PBE+rVV10L gives cubic MnGa₄ (space group Im3̄m, #229) a net magnetic moment of 0.0 μB per atom. PBE+D3(BJ) gives trigonal MgB₂Br₈ (space group P3̄m1, #164) a lowest optical phonon at the zone centre (negative if imaginary) of -53.04 cm⁻¹, a mean electronic relative permittivity of 3.602, a long-wavelength refractive index (mean over directions) of 1.898 and a birefringence (extraordinary less ordinary index) of -0.120. DFT (PBEsol) gives Al2CS (space group R3m) a static dielectric constant of 11. HSE06 hybrid DFT gives orthorhombic LaScO3 (space group Pnma) a calculated band gap of 5.9 eV. Measurements on it find a band gap of 6.0 eV (onset of optical conductivity). HSEsol predicts that cubic VCoSi (space group F4̄3m, #216) (+2% biaxial strain in the (001) plane) has a calculated band gap of 1.3 eV. DFT-LDA gives hexagonal WSnSe₄ (space group P6̄m2, #187) (remark: without LO-TO splitting) a highest zone-center phonon frequency of 280 cm⁻¹. r2SCAN meta-GGA gives orthorhombic CoVS₄ (space group Cmmm, #65) (remark: doubtful: it includes the strain energy of another functional's geometry) a formation energy of -0.5 eV per atom. r2SCAN meta-GGA predicts that orthorhombic InGaAsSb (space group Pmm2, #25) (on the lattice of InGaPSb) has a mean distance to the nearest neighbour of 2.542 Å and a mean distance from the As site to its 4 nearest neighbours of 2.545 Å. SevenNet-l3i5 (machine-learned potential) gives monoclinic In₇P₄As₂Sb (space group Cm, #8) a volume of 29 Å³ per atom. r2SCAN meta-GGA predicts that cubic Ni₄GeS₈ (space group F4̄3m, #216) has a density of states within about 0.4 eV of the Fermi level of 0.636 states/eV per atom. DFT (PBEsol) gives K5SnAs3 (space group P21/c) a shortest distance from As to its first shell of neighbours of 2.633 Å and a longest distance from As to its first shell of neighbours of 2.721 Å. PET-OMAD-S (machine-learned potential) gives a nanosheet of Hf₂Se₃S (+1.6% uniaxial strain along a shortest lattice vector, other dimensions held) an energy relative to the unstrained cell of 1.957 meV/atom and a uniaxial stress, positive in tension of 0.994 N/m.